DFT results

In2Al3Sb5 (space group R3m) was studied in HSE06, where its calculated smallest direct gap equals 1.230 eV.

Within QSGW, AlGe2Sb (space group I-42d) (+1.6% biaxial strain in the (001) plane) is found to have a calculated smallest direct gap of 0.727 eV.

orthorhombic CsPbBr3 (+1.6% [001] uniaxial strain) was studied in HSE06, where its calculated smallest direct gap equals 3.890 eV.

Within PBEsol, GaAl2N3 (gallium aluminum nitride) (space group I-4m2) (at 6 GPa) is found to have a calculated smallest direct gap of 3.383 eV. Experiment gives GaAl2N3 (alloy, P63mc) a band gap of 4.87 eV (film, optical transmittance and reflectance).

MgZn2SeTe2 (space group Imm2) was studied in DD-RSH-CAM, where its calculated smallest direct gap equals 2.939 eV.

Ag2TeI4 (space group I4/m) was studied in HSE06, where its calculated smallest direct gap equals 2.482 eV.

Within HSE06, CuCd2InSe4 (space group Cm) is found to have a calculated smallest direct gap of 0.713 eV. Measurements on CuCd2InSe4 (alloy, F-43m) find a band gap of 1.05 eV.

Cs2ThBr5I (space group I4mm) (-1.6% uniaxial strain along [100]) was studied in PBEsol, where its calculated smallest direct gap equals 3.651 eV.

MgCdTe2 (space group R3m) was studied in r2SCAN+rVV10, where its calculated smallest direct gap equals 1.791 eV.

Cd2Hg2SSe3 (space group P3m1) was studied in HSE06, where its calculated smallest direct gap equals 0.575 eV.

Within LDA, ordered In0.5Al0.5Sb (space group R3m) (-1.5% isotropic strain within the (0001) plane) is found to have a calculated smallest direct gap of 0.222 eV.

ilmenite-type ZnGeO3 (in the unit cell of ZnTiO3) was studied in DD-RSH-CAM, where its calculated smallest direct gap equals 5.531 eV.

InGaSeTe (space group P3m1) (-1.5% biaxial strain in the (0001) plane, other dimensions held) was studied in DD-r2SCANH+SOC, where its calculated smallest direct gap equals 0.959 eV.

Within HSE06, Cu2ZnSiS2Se2 (space group Fmm2) (-1% isotropic strain within the (001) plane) is found to have a calculated smallest direct gap of 2.034 eV, an energy relative to the unstrained cell of 1.192 meV/atom and a mean in-plane stress, positive in tension of -0.985 GPa.

YScAl2N4 (yttrium scandium aluminum nitride) (space group C2/m) ((001) biaxial strain, ε_∥ = +4.5%, ε_⊥ = 0) was studied in mBJ, where its calculated smallest direct gap equals 2.448 eV.

Within HSE06+D3(BJ), W3MoS2Se6 (space group P3m1) (+0.75% biaxial strain in the (0001) plane) is found to have a calculated smallest direct gap of 1.148 eV, an energy relative to the unstrained cell of 1.842 meV/atom and a mean in-plane stress, positive in tension of 2.121 GPa.

Cu2InGaTe4 (copper indium gallium telluride) (space group I-4) was studied in HSE06, where its calculated smallest direct gap equals 1.208 eV. When Cu2InGaTe4 (alloy, I-42d) is measured, the band gap is 1.27 eV (film, optical absorption).

LiBaOH (space group P4/nmm) was studied in LDA, where its calculated smallest direct gap equals 2.032 eV.

Mg2AlNbO6 (magnesium aluminum niobium oxide) (space group I4/m) was studied in HSE06, where its calculated smallest direct gap equals 5.092 eV.

Within HSE06, InPOTeSe2 (space group P1) is found to have a calculated smallest direct gap of 2.573 eV, a hole mass (harmonic mean over directions) of 1.175 m_e, a shear modulus (Hill average) of 10.58 GPa, a Young's modulus (Hill average) of 25.87 GPa, a Poisson's ratio (Hill average) of 0.222 and a longitudinal speed of sound in a polycrystal of 2.626 km/s.

Within LDA (VWN), Rb2ZnSnTe4 (rubidium zinc tin telluride) (space group I-42m) is found to have a calculated smallest direct gap of 1.010 eV.

Within PBEsol0+SOC, In3Ga2AsSb4 (space group R3m) is found to have a calculated smallest direct gap of 0.496 eV.

Within HSE06, Lu2O3 (space group R-3) is found to have a calculated smallest direct gap of 5.604 eV. When Lu2O3 (Ia-3) is measured, the band gap is 5.5 eV (optical edge).

S (space group P3221) was studied in mTASK, where its calculated smallest direct gap equals 3.600 eV.